Computed values

At the r2SCAN level, orthorhombic O5V2 (Pmmn) (remark: without LO-TO splitting) shows a highest zone-center phonon frequency of 1055 cm-1. In experiments on O5V2 (Pmmn), the highest zone-centre phonon is 992 cm⁻¹ (Raman spectroscopy).